Simulation summary

crystal; symmetry; case; method; remark; result; experiment
LiNa3Br4; No. 215; -; PET-OMat-S (machine-learned potential); -; volume 33 Å³/atom; -
Ni4Fe; No. 12; Co-for-Ni substitution (Co_Ni), substitution level 1/24; PBE; -; "unit-cell edge length a 7.897 Å; unit-cell edge length b 3.542 Å; length of lattice vector c 5.583 Å; doped-site bond distance d_avg, averaged over the 12 nearest neighbours 2.497 Å; ΔV_atom/V_atom 0.011 %"; -
1T-hafnium(IV) sulfide; No. 164; two-dimensional crystal, 1L; r²SCAN+D3(BJ); -; EA 5.0 eV; -
TaRuSb; F-43m; neutral Ru-on-Sb antisite, 24-atom cell, from the pure elements; PET-OMat-S (machine-learned potential); -; formation energy E_f 3.5 eV; -
W2MoGeSi5; P1; Al substituting for Ge, 1 in 4; MACE-MPA-0 (machine-learned potential); -; substitution energy E_sub -0.5 eV; -
CoNi4Al3Si2; Amm2; -; PBEsol; -; formation energy -0.6 eV atom⁻¹; -
α-titanous chloride; -; -; PBE+D3(BJ); -; formation energy -1.7 eV atom⁻¹; formation enthalpy = -691 kJ/mol (α, BiI3 type)
YLuLa2O6; No. 6; -; PBEsol; -; electron band mass 1.29 m₀; -
GaInO3; No. 161; -; LAK; -; "theoretical largest energy gap near the Fermi level 2.952 eV; theoretical energy gap between occupied and unoccupied states 2.952 eV"; GaInO3 (β-Ga2O3 type, C2/m): band gap = 3.3 eV (approximate)
MoW; No. 67; -; PBEsol; -; "unit-cell edge length a 3.139 Å; unit-cell edge length b 4.445 Å; length of lattice vector c 8.895 Å"; -
Al6NbTa; No. 12; -; PBE; -; average DOS within approximately ±0.2 eV of the Fermi level 0.139 states/eV per atom; -
Ti2SiGe; No. 12; -; PET-OMat-S (machine-learned potential); -; bulk modulus B_0 121 GPa; -
PbZrGeSiO8; No. 82; -; PBEsol; -; Zr2GeSiO8–Pb2GeSiO8 mixing energy (I-4 endmembers as reference) -5.490 meV/atom; -
ZnCdO2 (11-20) surface; No. 156; 6.7 Å thick film; PBEsol0; -; theoretical lowest direct bandgap 2.981 eV; -
delafossite silver aluminium oxide (11-20) surface; No. 166; 8.7 Å thick film; PBE; -; E_surf 1.1 J m-2; -
FePtPd2Ni2; C2; (100) surface, 4.3 Å film; PBEsol; -; "average DOS within approximately ±0.2 eV of the Fermi level 1.164 states/eV per atom; spin polarization P close to the Fermi level -57.83 %; largest atomic spin magnetic moment 3.123 μ_B"; -
Al2Ga2InSb4As; No. 8; -; PBE; -; volume 30 Å³/atom; -
GeSb2Se2Te2; No. 160; -; HSE06; -; theoretical energy band gap 0.2 eV; -
NbN; -; (11-20) film, about 8 Å thick, with Hf for the outermost Nb; PBEsol; -; average DOS within approximately ±0.2 eV of the Fermi level 0.614 states/eV per atom; -
Nb3TaP4; No. 5; -; r²SCAN; -; "unit-cell edge length a 4.715 Å; unit-cell edge length b 11.43 Å; length of lattice vector c 4.715 Å"; -
Ta3Hf2 (001) surface; No. 12; 8.7 Å thick film; LDA; -; theoretical energy band gap 0.0 eV; -
Pb2SSe (11-20) surface; No. 156; 4.2 Å thick film; HSE06; -; theoretical lowest direct bandgap 2.259 eV; bulk PbS0.5Se0.5 (alloy, Fm-3m): band gap = 0.33 eV (300 K)
HfZrO4 (100) surface; No. 119; 4.0 Å thick film; PBE; -; EA 2.8 eV; -
pyrargyrite (Ag3SbS3); R3c; neutral S vacancy, 28-atom cell, from the pure elements; r²SCAN; doubtful: it includes the strain energy of another functional's geometry; formation energy E_f 1.9 eV; -
C15 Zn2Zr; No. 227; neutral vacancy on the Zr sublattice (V_Zr), supercell of 24 atoms; PBEsol; -; "average outward relaxation of the first-neighbor shell around the defect -0.023 Å; maximum atomic displacement in the host lattice 0.213 Å"; -
Zn3Be2Se2Te3; No. 8; neutral vacancy on the Be sublattice (V_Be) (next to 1 Se and 3 Te), 30-atom host supercell, chemical potentials taken from the elemental phases; PBE; -; formation energy E_f 2.2 eV; -
PtTiSi2 (100) surface; No. 31; 5.3 Å thick film; PBEsol; -; E_surf 1.9 J m-2; -
KYC4; C2/m; (010) surface, 3.9 Å film; PBE; -; theoretical lowest direct bandgap 3.142 eV; -
orthorhombic MgSiN2; Pna21; (100) surface, 13.2 Å film; AM05; doubtful: it includes the strain energy of another functional's geometry; E_surf 2.1 J m-2; -
BaZrO3 (barium zirconium oxide); No. 140; -; LDA; -; electron band mass 0.48 m₀; -
cubic perovskite strontium hafnium oxide; -; neutral vacancy on the Sr sublattice (V_Sr), 40-atom host supercell, chemical potentials taken from the elemental phases; PBE; -; formation energy E_f 7.7 eV; -
wurtzite mercury(II) telluride (10-10) surface; No. 186; 12.0 Å thick film; PBEsol; -; "average nearest-neighbor distance ⟨d_NN⟩ 2.773 Å; distance between the top and bottom atomic planes of the slab 9.798 Å; smallest interatomic separation 2.711 Å"; -